We ran DFT-PBE on tetragonal In2TiMoO6 (No. 123) and found that its bulk elastic modulus is 164 GPa. We ran r2SCAN+D3(BJ) on hexagonal ZrSiC2 (No. 186) and found that its average volume per atom is 13.2 A^3/atom. We ran TPSS on cubic perovskite yttrium orthoaluminate and found that its directional harmonic mean hole mass ⟨1/m_h*⟩⁻¹ is 0.750 m_0. We ran DFT-r2SCAN on tetragonal ordered Hf0.5Zr0.5O2 (No. 115) (+3% biaxial strain parallel to (100)) and found that its c is 5.372 Å, its density ρ is 7.958 g/cm3, its mean nearest-neighbour distance is 2.053 Å, its shortest Zr–neighbor distance in the first coordination shell is 2.038 Å, its longest Zr bond length in the first coordination shell is 2.092 Å and its strain perpendicular to the (100) plane is -2.291 %. When TiTaSi4 (F222) is calculated with DFT-r2SCAN (remark: doubtful: it includes the strain energy of another functional's geometry), the heat of formation is -0.48 eV/atom. When monoclinic W2TiMoO8 (No. 8) is calculated with revTPSS, the average DOS within approximately ±0.4 eV of the Fermi level is 0.294 states/eV per atom. We ran PET-OMat-S (machine-learned potential) on hercynite (iron aluminate) (+1.5% biaxial strain parallel to (001)) and found that its energy relative to the unstrained structure is 2.523 meV atom⁻¹ and its mean in-plane stress σ_∥ (positive = tensile) is 2.570 GPa. We ran rigid-ion Morse (force field) on orthorhombic CaMgTi2O6 (No. 44) and found that its arithmetic mean of the Voigt and Reuss shear moduli is 96.29 GPa, its polycrystalline Young's modulus (Hill) is 246.3 GPa, its Poisson's ratio (Hill) is 0.279, its polycrystalline longitudinal elastic wave velocity v_l is 8.949 km/s, its v_t (polycrystal) is 4.953 km/s and its Debye temperature from elastic constants is 742.4 K. When monoclinic ordered Mg2Sn0.5Si0.5O4 (No. 12) is calculated with MACE-MPA-0 (machine-learned potential), the frequency of the lowest Γ-point optical mode (negative values denote imaginary frequencies) is 136.5 1/cm. Experiment gives HgI2 (P42/nmc) a = 4.357 Å (red, tetragonal (C13)) and a density of 6.4 g/cm³ (300 K). When α-mercuric iodide (No. 137) is calculated with PBE+D3(BJ), the a-axis length is 4.411 Å, the c is 12.35 Å, the density ρ is 6.283 g/cm3, the mean nearest-neighbour distance is 2.834 Å, the shortest I–neighbor distance in the first coordination shell is 2.834 Å and the longest I bond length in the first coordination shell is 2.834 Å. In experiments on unstrained NaMnF4 (P21/c), the volume is 12.78 Å³/atom (diffraction). When NaMnF4 (P21/c) (+2% biaxial strain in the (001) plane) is calculated with PET-OMat-S (machine-learned potential), the average volume per atom is 14.0 A^3/atom. When rhombohedral Al2Se2Te (No. 160) is calculated with r2SCAN+D4, the computed energy band gap is 0.00 eV. When trigonal MoSeTe (No. 164) (-1.2% biaxial strain parallel to (0001)) is calculated with rev-vdW-DF2, the computed energy band gap is 0.47 eV. We ran PW91 on tetragonal Mg2LiIr3In2 (No. 115) and found that its DOS at the Fermi level is 0.263 states/eV per atom. We ran revPBE on hexagonal Co2PI (No. 187) and found that its average DOS within approximately ±0.2 eV of the Fermi level is 0.820 states/eV per atom and its Fermi-surface average of v_F is 2.852 10⁵ m/s. We ran DFT-r2SCAN on monoclinic CoNi3GeSi3 (No. 6) (+1% biaxial strain parallel to (010)) and found that its average volume per atom is 12.2 A^3/atom. In the lab, CrNiAs (P-62m) shows a = 6.113, c = 3.659 Å (298 K, powder X-ray diffraction). When hexagonal CrNiAs (No. 189) is calculated with DFT (LDA), the a-axis length is 5.865 Å, the c is 3.605 Å, the density ρ is 8.610 g/cm3, the mean nearest-neighbour distance is 2.311 Å, the shortest Cr–neighbor distance in the first coordination shell is 2.430 Å and the longest Cr bond length in the first coordination shell is 3.059 Å. When a free-standing 2D crystal of GaSbSe2Te is calculated with DFT-PBEsol, the mean nearest-neighbour distance is 2.681 Å, the distance between the outermost atomic planes is 6.875 Å, the a-axis length is 3.889 Å, the unit cell dimension b is 6.864 Å and the average nearest-neighbor distance at the 6-coordinate Ga site is 2.767 Å. Experimentally, Pd (Fm-3m) has a bulk modulus of 180.8 GPa (300 K). When face-centered cubic palladium is calculated with DFT-PBE, the bulk elastic modulus is 172 GPa. When orthorhombic Y2Sc2InGa2N7 (No. 44) is calculated with DFT-PBE (remark: doubtful: it includes the strain energy of another functional's geometry), the heat of formation is -0.91 eV/atom. When hexagonal ordered In0.5Ga0.5Se0.5Te0.5 (No. 187) is calculated with PET-OMat-S+D3(BJ) (machine-learned potential), the second-order elastic constant C44 is 11.32 GPa and the Poisson's ratio (Hill) is 0.258. We ran DFT-PBEsol on wurtzite magnesium telluride and found that its average electron effective mass is 0.17 m_0. We ran MACE-MPA-0 (machine-learned potential) on monoclinic In3Cu5O4 (No. 12) and found that its average volume per atom is 16.7 A^3/atom. Measurements on KLaTiO4 (P4/nmm) at ambient pressure find a band gap of 4.09 eV (powder). When Ruddlesden–Popper KLaTiO4 (pressurized to 7.5 GPa) is calculated with TPSS, the computed minimum direct energy gap is 2.763 eV.